1. monoclinic Na2Zn2(C2O4)3·2H2O (space group P21/c): r2SCAN+rVV10 volume per atom 10.8 Å³/atom
2. monoclinic AgO: r²SCAN me* 0.61 m₀
3. monoclinic CaAl2F8 (space group C2/c): r²SCAN compression modulus 48 GPa
4. orthorhombic Zr3RhIr2 (space group Immm): r²SCAN shortest Zr–Ir distance 2.73 Å, shortest Zr–Rh distance 2.73 Å
5. hexagonal Mg4RhIrSn2 (space group P-6m2): r²SCAN compression modulus 96 GPa
6. YbNiAl2 (space group Cmcm): r²SCAN modulus of elasticity in shear 50.9 GPa, Young's modulus E 126 GPa, Poisson coefficient 0.23, ρ 6.75 g/cm³, modulus of hydrostatic compression 75.6 GPa, A^U 0.77
7. hexagonal SrCuAs (space group P63/mmc): r²SCAN me* 0.70 m₀
8. tetragonal SrCaSn2As2 (space group P4mm): r2SCAN+rVV10 absorptive part ε2 of the interband dielectric function averaged from 800 to 2500 nm 5.8
9. monoclinic La2PtAg (space group P21/m): r²SCAN shortest La–Pt distance 3.06 Å, shortest Pt–Ag distance 3.08 Å
10. orthorhombic FeZnGe (space group Pmmm): r²SCAN modulus of elasticity in shear 55.3 GPa, Young's modulus E 139 GPa, Poisson coefficient 0.25, ρ 6.92 g/cm³, modulus of hydrostatic compression 93.1 GPa, A^U 0.98
11. C12H9ClN2S (space group P-1): r2SCAN + SOC r2SCAN+SOC band gap 3.07 eV
12. hexagonal NiSe: r²SCAN me* 0.54 m₀
13. tetragonal EuNi2GeSi (space group I4mm): r²SCAN net magnetic moment μ 0.00 μ_B/atom
14. monoclinic C6H16Cl2N2O3 (space group P21): r2SCAN+rVV10 volume per atom 8.5 Å³/atom; vs experimental value: volume 8.79 Å³/atom (293 K, diffraction)
15. tetragonal ordered Ta0.2Nb0.8Mn (space group P4/mmm): r²SCAN 5d orbital population per Ta atom (occupied states) 4.0, occupied Ta 5d band center relative to the Fermi level -2.86 eV, 4d orbital population per Nb atom (occupied states) 4.3, occupied Nb 4d band center relative to the Fermi level -2.79 eV, 3d orbital population per Mn atom (occupied states) 5.9, occupied Mn 3d band center relative to the Fermi level -1.91 eV
16. tetragonal RhPd12Cu3 (space group P4/mmm): r²SCAN ΔHf -0.03 eV atom⁻¹